CoBi2GeO6 (R3)
functional: PET-OMat-S (machine-learned potential)
shear modulus (Hill average): 36.84 GPa
Young's modulus (Hill average): 98.07 GPa
elastic constant C11: 196.0 GPa
elastic constant C12: 114.2 GPa
elastic constant C13: 40.75 GPa
elastic constant C33: 132.6 GPa

cubic Ru2LaCaO6 (Fm-3m)
functional: SevenNet-l3i5 (machine-learned potential)
shear modulus (Hill average): 46.05 GPa
Young's modulus (Hill average): 126.5 GPa
elastic constant C11: 253.9 GPa
elastic constant C12: 122.8 GPa
elastic constant C44: 36.24 GPa
Poisson's ratio (Hill average): 0.373

monoclinic Pb3Ge5 (Pm)
functional: PET-OMAD-S (machine-learned potential)
shear modulus (Hill average): 13.60 GPa
Young's modulus (Hill average): 37.05 GPa
Poisson's ratio (Hill average): 0.362
longitudinal speed of sound in a polycrystal: 2.947 km/s
transverse speed of sound in a polycrystal: 1.371 km/s
elastic Debye temperature: 150.9 K

cubic SrBr2 (strontium bromide) (Fm-3m), lattice fixed to that of SrCl2
functional: PW91
shear modulus (Hill average): 14.18 GPa
Young's modulus (Hill average): 39.47 GPa
elastic constant C11: 101.6 GPa
elastic constant C12: 40.03 GPa
elastic constant C44: 7.94 GPa

ScCu2GaO4 (P-3m1)
functional: SevenNet-l3i5 (machine-learned potential)
shear modulus (Hill average): 47.21 GPa
Young's modulus (Hill average): 127.8 GPa
elastic constant C11: 191.4 GPa
elastic constant C12: 82.43 GPa
elastic constant C13: 106.7 GPa
elastic constant C33: 432.1 GPa

orthorhombic Sb2GaP3 (Imm2)
functional: PBEsol
shear modulus (Hill average): 27.12 GPa
Young's modulus (Hill average): 62.75 GPa
Poisson's ratio (Hill average): 0.157
longitudinal speed of sound in a polycrystal: 3.548 km/s
transverse speed of sound in a polycrystal: 2.263 km/s
elastic Debye temperature: 267.4 K

orthorhombic VTaN2 (Imm2)
functional: MACE-MPA-0 (machine-learned potential)
shear modulus (Hill average): 123.6 GPa
Young's modulus (Hill average): 328.4 GPa
Poisson's ratio (Hill average): 0.329
longitudinal speed of sound in a polycrystal: 6.675 km/s
transverse speed of sound in a polycrystal: 3.370 km/s
elastic Debye temperature: 523.6 K

L12 TaRh3 (Pm-3m)
functional: PET-MAD-S 1.6 (machine-learned potential)
shear modulus (Hill average): 143.4 GPa
Young's modulus (Hill average): 358.7 GPa
elastic constant C11: 384.4 GPa
elastic constant C12: 167.2 GPa
elastic constant C44: 172.8 GPa
Poisson's ratio (Hill average): 0.251

ScInGa2O6 (P-3m1)
functional: SevenNet-l3i5 (machine-learned potential)
shear modulus (Hill average): 74.47 GPa
Young's modulus (Hill average): 195.2 GPa
elastic constant C11: 259.8 GPa
elastic constant C12: 134.8 GPa
elastic constant C13: 124.8 GPa
elastic constant C33: 255.1 GPa

rhombohedral In3AlO6 (R3)
functional: SevenNet-0 (machine-learned potential)
shear modulus (Hill average): 64.16 GPa
Young's modulus (Hill average): 169.8 GPa
elastic constant C11: 278.1 GPa
elastic constant C12: 141.5 GPa
elastic constant C13: 103.7 GPa
elastic constant C33: 212.4 GPa

rhombohedral WVZrC2 (R3m)
functional: PET-OMAD-S (machine-learned potential)
shear modulus (Hill average): 107.8 GPa
Young's modulus (Hill average): 279.3 GPa
elastic constant C11: 402.0 GPa
elastic constant C12: 113.2 GPa
elastic constant C13: 154.1 GPa
elastic constant C33: 400.0 GPa

trigonal NiPdRuSi6 (P3m1)
functional: MACE-MPA-0 (machine-learned potential)
shear modulus (Hill average): 19.13 GPa
Young's modulus (Hill average): 55.04 GPa
elastic constant C11: 162.6 GPa
elastic constant C12: 131.6 GPa
elastic constant C13: 148.3 GPa
elastic constant C33: 197.6 GPa

InN (F-43m)
functional: GFN1-xTB (tight binding)
shear modulus (Hill average): 30.51 GPa
Young's modulus (Hill average): 80.91 GPa
energy relative to the wurtzite structure: -9.45 meV/atom
Poisson's ratio (Hill average): 0.326
Vickers hardness (empirical estimate): 4.606 GPa
longitudinal speed of sound in a polycrystal: 4.388 km/s
experiment: InN (P63mc): Vickers hardness = 11.2 GPa

tausonite (STO), P = 4.5 GPa
functional: PBEsol
shear modulus (Hill average): 125.5 GPa
Young's modulus (Hill average): 312.8 GPa
elastic constant C11: 388.3 GPa
elastic constant C12: 114.5 GPa
elastic constant C44: 118.4 GPa
experiment: SrTiO3 (Pm-3m) at ambient pressure: Young's modulus = 285 GPa; SrTiO3 (cubic perovskite, Pm-3m) at ambient pressure: C11 = 311.6 GPa (single crystal, 295 K, resonant ultrasound spectroscopy), C12 = 102 GPa (single crystal, 300 K, resonant ultrasound spectroscopy), C44 = 124 GPa (298 K); SrTiO3 (perovskite, Pm-3m): shear modulus = 117 GPa (isotropic aggregate value)

trigonal TiHf3S4Se4 (P3m1)
functional: PET-MAD-S 1.6+D3(BJ) (machine-learned potential)
shear modulus (Hill average): 20.78 GPa
Young's modulus (Hill average): 50.21 GPa
elastic constant C11: 128.0 GPa
elastic constant C12: 26.25 GPa
elastic constant C13: 10.13 GPa
elastic constant C33: 17.39 GPa

PtAuSn8 (C222)
functional: SevenNet-0 (machine-learned potential)
shear modulus (Hill average): 8.61 GPa
Young's modulus (Hill average): 24.51 GPa

tetragonal WLi4O4 (I4/mmm)
functional: MACE-MPA-0 (machine-learned potential)
shear modulus (Hill average): 44.97 GPa
Young's modulus (Hill average): 116.1 GPa
elastic constant C11: 174.0 GPa
elastic constant C12: 68.35 GPa
elastic constant C13: 58.50 GPa
elastic constant C33: 126.6 GPa

Co2HgCd (Fm-3m)
functional: MACE-MPA-0 (machine-learned potential)
remark: not the ground state
shear modulus (Hill average): 32.23 GPa
Young's modulus (Hill average): 88.09 GPa
Poisson's ratio (Hill average): 0.367

rhombohedral Sn2ZnMnO6 (R3)
functional: PET-OMat-S (machine-learned potential)
shear modulus (Hill average): 44.11 GPa
Young's modulus (Hill average): 119.3 GPa
elastic constant C11: 253.2 GPa
elastic constant C12: 122.6 GPa
elastic constant C13: 81.89 GPa
elastic constant C33: 170.8 GPa

tetragonal CoPdCaAs2 (I-4m2)
functional: MACE-MPA-0 (machine-learned potential)
shear modulus (Hill average): 23.15 GPa
Young's modulus (Hill average): 62.77 GPa
highest zone-centre vibration of the computed cell: 201.5 cm⁻¹

wurtzite zinc telluride
functional: BLYP
shear modulus (Hill average): 18.43 GPa
Young's modulus (Hill average): 47.61 GPa
elastic constant C11: 67.44 GPa
elastic constant C12: 29.12 GPa
elastic constant C13: 18.94 GPa
experiment: ZnTe (F-43m): shear modulus = 23.5 GPa; ZnTe (zincblende, F-43m): Young's modulus = 64 GPa (isotropic polycrystal average)

orthorhombic Si5CGe4 (Imm2)
functional: MACE-MPA-0 (machine-learned potential)
shear modulus (Hill average): 35.01 GPa
Young's modulus (Hill average): 90.15 GPa
Poisson's ratio (Hill average): 0.287
Vickers hardness (empirical estimate): 5.286 GPa
longitudinal speed of sound in a polycrystal: 5.537 km/s
transverse speed of sound in a polycrystal: 3.024 km/s

In2SiO5 (Pnma)
functional: SevenNet-0 (machine-learned potential)
shear modulus (Hill average): 42.23 GPa
Young's modulus (Hill average): 113.3 GPa
Poisson's ratio (Hill average): 0.342
longitudinal speed of sound in a polycrystal: 5.908 km/s
transverse speed of sound in a polycrystal: 2.895 km/s
elastic Debye temperature: 402.5 K

orthorhombic AuPdCoFe (Pmmm)
functional: SevenNet-l3i5 (machine-learned potential)
shear modulus (Hill average): 55.13 GPa
Young's modulus (Hill average): 150.6 GPa
Poisson's ratio (Hill average): 0.366
longitudinal speed of sound in a polycrystal: 4.624 km/s
transverse speed of sound in a polycrystal: 2.127 km/s
elastic Debye temperature: 294.3 K